DFT results

r²SCAN+rVV10 predicts that ε-gallium monotelluride (remark: without LO-TO splitting) has a top optical phonon of 287 cm⁻¹. In the lab, GaTe (monoclinic, C2/m) shows a highest zone-centre phonon of 283.8 cm⁻¹ (angle-resolved polarized Raman).
r2SCAN predicts that orthorhombic YWN₃ (Ama2) (remark: without LO-TO splitting) has a top optical phonon of 954 cm⁻¹.
r²SCAN+rVV10 gives CaRe3(OH)3S4·3H2O (P-3) (remark: without LO-TO splitting) a top optical phonon of 3652 cm⁻¹.
r2SCAN predicts that tetragonal Hf₂TiPt₄Sb₄ (I4̄2m) (remark: without LO-TO splitting) has a top optical phonon of 256 cm⁻¹.